[HSE06] BaSrScHfO6 in F-43m: calculated electronic band gap = 0.0 eV
[PBEsol] W2B3 in Imm2, +1% biaxial strain in the (100) plane, other dimensions held: calculated electronic band gap = 0.0 eV
[HSE06@PBE] KNaTa2O6 in Amm2, (100) in-plane biaxial strain of +3%: calculated electronic band gap = 4.4 eV
[PBEsol+DMFT] MnCoBi3 in Cmmm, +3.6% shear deformation between [001] and [010]: calculated electronic band gap = 0.0 eV
[HSE06] Ba2IrO4 in I4/mmm, (100) in-plane biaxial strain of +0.8%: calculated electronic band gap = 0.0 eV [lab value: Ba2IrO4 (I4/mmm): band gap 0.11 eV (film, 295 K, optical absorption edge)]
[WC] VWSi2C4 in P3m1: calculated electronic band gap = 0.0 eV
[PBEsol] La4Zn2Mg in R-3m: calculated electronic band gap = 0.0 eV
[sX-LDA] M'-type yttrium orthotantalate, +3.6% shear deformation between [100] and [010]: calculated electronic band gap = 5.4 eV [lab value: YTaO4 (P2/c): optical gap 5.1 eV (at an unstated temperature, from absorption and luminescence, on a powder)]
[M05-2X] calcium zirconium trioxide in Amm2, at the lattice parameters of PbZrO3: calculated electronic band gap = 8.1 eV
[LDA] NaCuCdS2 in P3m1 (remark: doubtful: the result may owe much to the strain of another method's geometry): calculated electronic band gap = 0.0 eV
[r²SCAN] elemental sulfur in Cmcm, at p = 6 GPa: calculated electronic band gap = 0.9 eV [lab value: S (Fddd) at ambient pressure: band gap 2.6 eV (300 K)]
[r²SCAN] H6VO3F3 in R3m, at 3 GPa: calculated electronic band gap = 1.1 eV
[HSE06] Fe6CN2 in P-31m, at p = 5 GPa: calculated electronic band gap = 0.0 eV
[HISS] CaOsCoC2 in I-4m2: calculated electronic band gap = 0.0 eV
[AM05] AlGaSnBi2 in I-4m2: calculated electronic band gap = 0.0 eV
[HSE06] Ca3NbN3 in Cmcm: calculated electronic band gap = 1.3 eV